DFT results

t-zirconia by PBEsol → cell volume per atom 11.1 A^3/atom [measured: volume = 11.16 Å³/atom (diffraction)]
half-Heusler NiMnSb [F-43m], +1.2% uniaxial strain along [001] by PBE → cell volume per atom 17.3 A^3/atom [measured: unstrained NiMnSb (F-43m): volume = 17.35 Å³/atom (diffraction)]
rhombohedral HgZnSTe [#160] by Stillinger-Weber (force field) → frequency of the lowest Γ-point optical mode (negative values denote imaginary frequencies) 66.00 cm-1
monoclinic BaSc₂ZrO₆ [#14] by PBEsol → me* 1.04 m_0
hexagonal DyY [#187], +2.4% [0001] uniaxial strain by PET-OMat-S (machine-learned potential) → E(ε) − E(0) 2.706 meV/atom, axial stress under uniaxial loading (tensile positive) 1.145 GPa
half-Heusler MgAuSn, -1.2% [110] uniaxial strain by PBEsol → cell volume per atom 21.9 A^3/atom [measured: unstrained MgAuSn (F-43m): volume = 21.95 Å³/atom (diffraction)]
HP3-silicon disulfide, lattice parameters set to GeS₂ values by LDA (remark: without LO-TO splitting) → highest-frequency Γ mode without LO–TO splitting 523 cm-1 [measured: unstrained SiS2 (bulk chain structure of edge-sharing tetrahedra, Ibam): highest zone-centre phonon = 630 cm⁻¹ (Raman)]
tetragonal SrNbO₃ [#127], +1.6% [001] uniaxial strain by LDA → cell volume per atom 12.7 A^3/atom [measured: unstrained SrNbO3 (Pnma): volume = 13.07 Å³/atom (diffraction)]
tetragonal potassium tetrachloropalladate(II) [#123], under biaxial strain of +0.75% in the (001) plane by rev-vdW-DF2 → frequency of the lowest Γ-point optical mode (negative values denote imaginary frequencies) 82.87 cm-1
orthorhombic lutetium niobate [#65] by SevenNet-l3i5 (machine-learned potential) → cell volume per atom 13.1 A^3/atom
trigonal NbV₃S₄Se₄ [#156], lattice parameters set to NbMo₃S₄Se₄ values by PBE+D3(BJ) → average nearest-neighbor distance 2.433 angstrom, mean distance d_avg of the 6 nearest atoms from the V site 2.442 angstrom
ZrTi3O8 [C222], +0.5% uniaxial strain along [010] by PBE → E(ε) − E(0) 0.068 meV/atom, axial stress under uniaxial loading (tensile positive) 0.520 GPa
TiWS3Se [P3m1] by r2SCAN → electronic DOS in a window of about ±0.4 eV centered on the Fermi energy 0.225 states/eV per atom
orthorhombic GeTiO₄ [#65] by LAK → formation energy per atom -2.63 eV/atom
monoclinic WHf₃O₈ [#10] by PBEsol → formation energy per atom -3.10 eV/atom
cubic phosphorus trioxide [#227] by HSE06@PBE → calculated minimum direct energy gap 5.524 eV
tetragonal sodium perrhenate [#141] by vdW-DF → me* 3.14 m_0
rhombohedral CoPtSi₂Ge₂ [#166] by PBE → cell volume per atom 15.8 A^3/atom
wurtzite cadmium selenide, +3% [112̄0] uniaxial strain by PBE (remark: without LO-TO splitting) → highest-frequency Γ mode without LO–TO splitting 173 cm-1
hexagonal TiMoS₄ [#187], under biaxial strain of -1.5% in the (0001) plane by PBE+D3(BJ) (remark: doubtful) → electronic DOS in a window of about ±0.2 eV centered on the Fermi energy 0.179 states/eV per atom
NbMo [Cmmm] by PBEsol → electronic DOS in a window of about ±0.2 eV centered on the Fermi energy 0.606 states/eV per atom, mean carrier speed at the Fermi energy 7.885 10⁵ m/s, relative total energy (P2/m phase taken as zero) -14.70 meV/atom
trigonal MgHg₂S₂Se [#156] by SevenNet-0 (machine-learned potential) → compression modulus 44 GPa
trigonal Ti₃CN₂ [#164], under biaxial strain of +0.8% in the (0001) plane by MACE-MPA-0 (machine-learned potential) → cell volume per atom 9.9 A^3/atom
delafossite YCuO₂ [#166], +1% [0001] uniaxial strain by PBEsol → calculated minimum direct energy gap 2.697 eV
AlB2-type vanadium diboride by r2SCAN → lattice constant a 2.987 angstrom, lattice parameter c 3.018 angstrom, mass density 5.167 g/cm³, average nearest-neighbor distance 1.914 angstrom [measured: a = 3, c = 3.06 Å (C32), density = 5.1 g/cm³ (hexagonal, X-ray)]
monoclinic Mg₂GeSiN₄ [#7], -1.6% [100] uniaxial strain by PBEsol → me* 0.30 m_0
orthorhombic HfTi₃Si₄ [#47] by PBEsol → electronic DOS in a window of about ±0.2 eV centered on the Fermi energy 0.554 states/eV per atom
Zn3NiBr8, sheet by HSE06 → electron affinity χ 4.14 eV
orthorhombic HfSnO₄ [#65], -2% [010] uniaxial strain by PBEsol → longest O bond length in the first coordination shell 2.075 angstrom, average lateral strain 0.248 %
orthorhombic NbReB [#69] by PBE → cell volume per atom 12.6 A^3/atom
HfZr2Ti2N5 [R-3m], -0.8% biaxial strain in the (0001) plane by PBEsol → electronic DOS in a window of about ±0.2 eV centered on the Fermi energy 0.371 states/eV per atom, E(ε) − E(0) 2.223 meV/atom, mean biaxial stress (tension positive) -4.095 GPa
rock-salt tin selenide, under biaxial strain of +1% in the (001) plane by PET-OMat-S (machine-learned potential) → E(ε) − E(0) 2.100 meV/atom, mean biaxial stress (tension positive) 1.181 GPa